DFT results

| compound | space group | observed | theory | volume [Å³ per atom] |
|---|---|---|---|---|
| Fe<sub>4</sub>N<sub>3</sub> | No. 166 | - | r2SCAN | 11 |
| NaAgOs<sub>2</sub>O<sub>6</sub> | No. 13 | - | r2SCAN | 11 |
| La<sub>3</sub>AuO<sub>6</sub> | No. 10 | - | r2SCAN | 16 |
| Cs<sub>4</sub>BiSbCl<sub>12</sub> | No. 166 | - | r2SCAN+rVV10 | 32 |
| CsRbPtAs<sub>2</sub> | No. 87 | - | r2SCAN | 35 |
| NaLaO<sub>2</sub> (sodium lanthanum oxide) | No. 141 | - | r2SCAN+rVV10 | 16 |
| Mg<sub>3</sub>Ni<sub>4</sub>O<sub>8</sub> | No. 166 | - | r2SCAN+U | 10 |
| NaPtZn<sub>2</sub> | No. 225 | - | r2SCAN | 15 |
| GdMgAg<sub>2</sub> | No. 225 | - | r2SCAN+rVV10 | 21 |
| ScCoGa | No. 62 | - | r2SCAN | 16 |
| pyrite-type plumbic oxide | No. 205 | PbO2 (P42/mnm): volume 13.88 Å³/atom (diffraction) | r2SCAN+rVV10 | 13 |
| Sr2LaTaO6 | P21/c | - | r2SCAN | 15 |